Simulation summary

- ordered In$_{0.5}$Ga$_{0.5}$Se (P6$_{3}$mc): rSCAN (remark: doubtful: it includes the strain energy of another functional's geometry) formation energy -0.64 eV per atom
- hcp Hf: r²SCAN mean atomic volume 22.2 Å³/atom [experiment: volume = 22.38 Å³/atom (diffraction)]